1. Ba3Si6O12N2 [Cm]: DFT-r2SCAN volume 14.7 Å³ per atom
2. Ti12Zr4PtPb15O48 [Cm]: r2SCANh calculated band gap with spin-orbit coupling 3.06 eV, density 7.77 g/cm³, energy above competing phases 37 meV/atom
3. Ga3Cu2Co12Fe15 [P4/mmm]: DFT-r2SCAN largest atomic moment 3.07 μB, magnetisation 1.95 T, size of the spin polarisation at Fermi level 4 %, lead of parallel spins over the best other order 9 meV per magnetic atom
4. NiCo2Ge3(131) [Cmmm]: DFT-r2SCAN surface energy 1.43 J/m²
5. NbO5N(010) [P-1]: r2SCAN+rVV10 semilocal ionisation energy 8.70 eV, semilocal electron affinity 5.85 eV
6. SiO2 [P6222]: DFT-HSE06 calculated least direct gap 7.70 eV [experiment: SiO2 (P42/mnm): optical gap = 8.75 eV (single crystal, 290 K, optical absorption threshold)]
7. Sn2Ca3O7 [Cmc21]: DFT-HSE06 calculated least direct gap 4.52 eV, density 5.00 g/cm³, energy above competing phases 22 meV/atom
8. AgY4Li3Se8 [R-3m]: derived from HSE06, and from the study of doping limits (r2SCAN, against HSE06's band edges) span between the two doping limits 0.45 eV